Simulation summary

[DFT-PBEsol] ordered Ga2S2Te0.5Se0.5 (Imm2, #44): bulk modulus K = 28 GPa
[TM] wurtzite-derived Mg2PN3, +2% biaxial strain parallel to (100): average volume per atom = 11.0 Å³/atom; vs experiment: unstrained Mg2PN3 (Cmc21): volume = 10.87 Å³/atom (diffraction)
[rVV10] Al2InSeS2 (C2/m, #12): bulk modulus K = 27 GPa
[DFT-HSE06] GaZn2AgBa (Imm2, #44): average volume per atom = 23.3 Å³/atom
[GW (G0W0 from HSE06)] Sn3SSe5 (R3, #146), strained +1.2% in shear between [1-100] and [11-20]: computed E_gap = 1.61 eV; vs experiment: unstrained Sn3SSe5 (alloy, P-3m1): optical gap = 1.41 eV (300 K, piezoreflectance)
[r²SCAN+D3(BJ)] Ag4SrP2 (R-3m, #166): average volume per atom = 19.4 Å³/atom
[optB88-vdW] RhIrMnTa (Pmmm, #47): computed E_gap = 0.00 eV
[GFN1-xTB (tight binding)] rock-salt InN, (110) in-plane biaxial strain of -2.4%, no out-of-plane cell relaxation: wavenumber of the lowest-lying optical phonon at the Brillouin zone centre (negative if imaginary) = 268.6 cm-1
[DFT-r2SCAN] ordered In0.25Ga0.25Al0.5N (I-42m, #121), +1.2% biaxial strain parallel to (001): (001) out-of-plane strain = -1.447 %
[DFT-PBEsol] NbSc2NaO6 (R3, #146): single-crystal elastic constant C33 = 201.8 GPa, single-crystal elastic constant C44 = 56.25 GPa, highest phonon frequency at q = 0 for the cell used in the calculation = 699.6 cm-1, Poisson's ratio from the Hill-averaged bulk and shear moduli = 0.298, vL (polycrystal) = 7.187 km/s, polycrystalline shear wave velocity = 3.857 km/s
[MACE-MPA-0 (machine-learned potential)] PbCdSr4P2As2 (Pm, #6): wavenumber of the lowest-lying optical phonon at the Brillouin zone centre (negative if imaginary) = 30.61 cm-1
[DFT-r2SCAN] Sr4Ag3AuBi4 (Cm): density of electronic states g(E) within roughly 0.4 eV on either side of the Fermi level = 0.053 states/eV per atom, ΔH_mix relative to SrAuBi (P63mc) and SrAgBi (P63mc) = 1.779 meV atom⁻¹
[DFT-PBEsol] ZnSiSb2 (Pna21, #33) (remark: doubtful): electron band mass = 0.13 m_0
[DFT-PBEsol] V5Sn (Cmmm): average volume per atom = 14.1 Å³/atom
[DFT-HSE06] GaMgIr2 (Fm-3m, #225): average volume per atom = 14.0 Å³/atom
[r²SCAN+SOC] ScMo5 (C2/m), -1.5% biaxial strain in the (001) plane: computed E_gap = 0.00 eV
[DFT-r2SCAN] YAuC2 (Amm2), on the lattice of YRhC2: density of electronic states g(E) within roughly 0.2 eV on either side of the Fermi level = 0.222 states/eV per atom, average vF = 5.534 10⁵ m/s, isotropically averaged Drude plasma energy = 3.978 eV, direction-averaged ρλ = 19.66 10⁻¹⁶ Ω m²
[DFT-PBEsol] ordered CdSnAs0.5Sb1.5 (C2, #5), uniaxial [100] strain of -1.5%: wavenumber of the lowest-lying optical phonon at the Brillouin zone centre (negative if imaginary) = 30.67 cm-1
[DFT-HSE06] In2AuAg3Y2 (P-4m2, #115): density of electronic states g(E) within roughly 0.4 eV on either side of the Fermi level = 0.303 states/eV per atom, highest phonon frequency at q = 0 for the cell used in the calculation = 171.3 cm-1, ΔH_mix relative to YAg2In (Fm-3m) and YAu2In (Fm-3m) = -6.736 meV atom⁻¹
[DFT-r2SCAN] BaMgAg2Ga (Imm2): average volume per atom = 24.9 Å³/atom
[PET-OMAD-S+D3(BJ) (machine-learned potential)] Sr2SeI2 (P-3m1, #164): single-crystal elastic constant C44 = 11.34 GPa, Poisson's ratio from the Hill-averaged bulk and shear moduli = 0.285
[BLYP] ScZnAsO (R-3m): formation energy = -1.80 eV per atom
[DFT-HSE06] AuPt2Mg3 (P4/mmm, #123) (remark: without LO-TO splitting): top zone-centre optical mode = 316 cm-1
[DFT-PBEsol] MnCo2Pt (P4/mmm): wavenumber of the lowest-lying optical phonon at the Brillouin zone centre (negative if imaginary) = 161.2 cm-1